[LAK] orthorhombic GeCP2H5I3 [Amm2, no. 38] (remark: doubtful: it includes the strain energy of another functional's geometry): formation energy from the elements = 0.0 eV per atom
[SevenNet-l3i5+D3(BJ) (machine-learned potential)] rhombohedral Al2SeS [R3m, no. 160]: elastic stiffness constant C44 = 1.50 GPa
[DFT-LDA] GeSnS2Se2, free-standing 2D crystal, uniaxial Δa/a_0 = -1.2%, with a the shortest lattice vector: computed direct band gap = 0.531 eV
[PET-OMAD-S (machine-learned potential)] MgSnC2N4 [C2/m] (remark: without LO-TO splitting): top zone-centre optical mode = 2007 1/cm
[BLYP] PtCuAl5 [Cm] (remark: doubtful: it includes the strain energy of another functional's geometry): formation energy from the elements = -0.3 eV per atom
[DFT (PBE)] fluorite CaF2: static ε_r = 9; vs experiment: static permittivity 6.7
[MS2] rhombohedral AlBAsSb [R3m, no. 160], +1.5% (0001) biaxial strain: computed bandgap = 0.0 eV
[PBE0@PBE] orthorhombic Ba2YInSe5 [Cmc21, no. 36], +3% (001) biaxial strain: computed bandgap = 2.5 eV; vs experiment: unstrained Ba2YInSe5 (Cmc21): band gap 2.31 eV (powder, diffuse reflectance)
[PW91] MnCoB8 [P2/m], +3% biaxial strain in the (001) plane: magnetic moment per atom = 0.1 μB/atom
[vdW-DF-cx] hexagonal ScN [P63/mmc, no. 194]: average electron effective mass = 0.34 m_0
[DFT-LDA] cubic Ti [Fm-3m, no. 225]: mean atomic volume = 16 Å3/atom; vs experiment: Ti (P63/mmc): volume 17.64 Å³/atom (diffraction)
[SevenNet-l3i5+D3(BJ) (machine-learned potential)] monoclinic Pb3HfTi2O9 [Cm, no. 8]: lowest ω_opt(Γ) (< 0 if imaginary) = 33.93 1/cm
[rev-vdW-DF2] orthorhombic SnGeSe2 [Pmn21, no. 31], ordered, space group Pm, 100% unlike pairs: D_calc = 5.740 g/cc, average nearest-neighbor distance = 2.683 Å
[RPBE] TiTe2, free-standing 2D crystal: WF = 4.8 eV
[HSEsol] trigonal MgHgSeTe [P3m1, no. 156], with the lattice vectors of CdHgSeTe: computed bandgap = 0.6 eV
[DFT-LDA] brucite (MgH2O2), [0001], [1-100] shear strain component = +6.75%: energy difference ΔE with respect to the unstrained lattice = 3.539 meV/atom, shear stress τ = 2.153 GPa
[DFT (PBE)] trigonal GeSi4C5 [P3m1, no. 156], with the lattice vectors of SnSi4C5: bulk modulus B_0 = 153 GPa
[DFT (PBEsol)] rhombohedral SnZrO3 [R3m, no. 160], +0.5% (0001) biaxial strain (remark: without LO-TO splitting): top zone-centre optical mode = 574 1/cm
[PBE0] orthorhombic ScCuOTe [Pmm2, no. 25] (remark: doubtful: the step to a band edge, which was taken from another method's bands, may not hold here): computed bandgap = 1.0 eV
[PET-OMat-S (machine-learned potential)] orthorhombic In2SeS [Pmn21, no. 31], at 4 gigapascals: mean atomic volume = 23 Å3/atom
[WC] ZrSSe, free-standing 2D crystal, isotropic in-plane strain of +1.6%: average electron effective mass = 0.46 m_0
[r2SCAN meta-GGA] K2InBO4 [F-43m]: mean atomic volume = 16 Å3/atom
[MACE-MPA-0 (machine-learned potential)] Ba2PNbO6 [P4/mmm] (remark: doubtful: it relaxed to a cell whose proportions differ from the given one's by over 8%): G_Hill = 46.96 GPa, aggregate Young's modulus Y (VRH) = 123.5 GPa, elastic stiffness constant C11 = 251.2 GPa, elastic stiffness constant C12 = 81.47 GPa, elastic stiffness constant C13 = 82.73 GPa, elastic stiffness constant C33 = 104.0 GPa
[DFT (PBE)] monoclinic FeZn5O6 [Cm, no. 8]: mean atomic volume = 12 Å3/atom
[PW91] tetragonal BaCaF2Cl2 [P4mm, no. 99], +1.6% [001] uniaxial strain: computed direct band gap = 4.988 eV
[DFT (PBE)] delta-HfN, -2% [001] uniaxial strain: D_calc = 13.89 g/cc, average nearest-neighbor distance = 2.222 Å, shortest Hf–X distance (X in the first shell) = 2.222 Å, distance from hafnium to the furthest atom in its first coordination sphere = 2.275 Å, avg. transverse strain ε_T = 0.358 %; vs experiment: unstrained HfN (Fm-3m): density 14 g/cm³
[DFT (PBE)] Sc3AlN [Pm-3m]: D(E) averaged from about 0.2 eV below to about 0.2 eV above E_F = 0.447 states/eV per atom
[HSE06@PBE] rhombohedral Al2O3 [R-3, no. 148]: computed direct band gap = 7.762 eV; vs experiment: Al2O3 (hR10, R-3c): band gap 8.7 eV (ceramic, >99% purity)
[r2SCAN meta-GGA] cubic Gd2CoTiO6 [Fm-3m, no. 225]: magnetic moment per atom = 1.5 μB/atom
[DFT (PBEsol)] orthorhombic GeSi2O6 [C222, no. 21]: mean atomic volume = 15 Å3/atom
[rev-vdW-DF2] orthorhombic Nb2CuAl [Pmmm, no. 47], +2% (001) biaxial strain: computed bandgap = 0.0 eV
[DFT (PBEsol)] hexagonal InAlO3 [P63/mmc, no. 194], +0.5% [0001] uniaxial strain: lowest ω_opt(Γ) (< 0 if imaginary) = 90.47 1/cm, mean clamped-ion dielectric constant = 3.959, directionally averaged long-wavelength refractive index = 1.990, extraordinary minus ordinary refractive index = -0.050